{"compound": "Ba3ZrTi2O9", "space_group": "P-3m1, No. 164", "method": "evGW0@r2SCAN", "calculated direct band gap [eV]": 4.199}
{"compound": "ScBiS3", "space_group": "P-1, No. 2", "system": "ordered P-1 structure with 75% unlike-atom pairs", "method": "r²SCAN", "ΔE relative to the P21/m configuration [meV/atom]": 44.87}
{"compound": "MgSn3O4", "space_group": "P4mm", "method": "MACE-MPA-0+D3(BJ) (machine-learned potential)", "volume [A^3/atom]": 18}
{"compound": "Pb4SnSe2Te3", "space_group": "R-3m", "system": "+0.75% biaxial strain in the (0001) plane", "method": "GGA-PBEsol", "volume [A^3/atom]": 31}
{"compound": "Ti5Al11", "space_group": "P4mm, No. 99", "system": "uniaxial strain ε = +3.6% along [110]", "method": "BEEF-vdW", "electronic DOS in a window of about ±0.4 eV centered on the Fermi energy [states/eV per atom]": 0.502, "E_strain [meV/atom]": 11.62, "applied uniaxial stress (σ > 0 for tension) [GPa]": 6.454}
{"compound": "Cd5OTe4", "space_group": "I-4m2", "method": "r²SCAN", "cell parameter a [Å]": 4.488, "c-axis lattice parameter [Å]": 29.94, "density ρ [g/cc]": 5.993, "mean nearest-neighbour distance [Å]": 2.672, "minimum first-shell coordination distance d_min of Cd [Å]": 2.330, "distance from cadmium to the furthest atom in its first coordination sphere [Å]": 2.821}
{"compound": "LaTlS2", "space_group": "R-3m", "method": "GGA-PBEsol", "E_f [eV/atom]": -1.5}
{"compound": "ordered Ge0.25Si0.75", "space_group": "P-4m2, No. 115", "method": "GGA-PBEsol", "calculated energy gap [eV]": 0.4}
{"compound": "CrCo4Ga3", "space_group": "Pmmm", "method": "r²SCAN", "remark": "doubtful", "density ρ [g/cc]": 8.788, "mean nearest-neighbour distance [Å]": 2.447, "cell parameter a [Å]": 2.933, "b lattice parameter [Å]": 4.003, "c-axis lattice parameter [Å]": 7.997, "average distance from the Cr site to its 8 nearest neighbors [Å]": 2.495}
{"compound": "AgNiI4", "space_group": "C2, No. 5", "method": "r²SCAN", "remark": "doubtful: it includes the strain energy of another functional's geometry", "E_f [eV/atom]": -0.3}
{"compound": "cubic K2TeBr6", "space_group": "Fm-3m", "system": "-2% uniaxial strain along [001]", "method": "MACE-MPA-0+D3(BJ) (machine-learned potential)", "E_strain [meV/atom]": 0.517, "applied uniaxial stress (σ > 0 for tension) [GPa]": -0.246}
{"compound": "L12 Pd3Sn", "method": "GGA-PBEsol", "volume [A^3/atom]": 16, "lab value": "volume 15.71 Å³/atom (diffraction)"}
{"compound": "Mn6Ga2Al", "space_group": "C2/m, No. 12", "method": "r²SCAN", "E_f [eV/atom]": -0.1}
{"compound": "IrAuS4", "space_group": "P2/m", "method": "r²SCAN", "remark": "doubtful", "electron band mass [m₀]": 0.47}
{"compound": "W4CuAgGa2", "space_group": "Pm, No. 6", "method": "HSEsol", "volume [A^3/atom]": 15}
{"compound": "LaLu2NbO7", "space_group": "Cmcm", "method": "r²SCAN", "cell parameter a [Å]": 10.51, "b lattice parameter [Å]": 7.393, "c-axis lattice parameter [Å]": 7.518, "density ρ [g/cc]": 7.890, "mean nearest-neighbour distance [Å]": 2.083}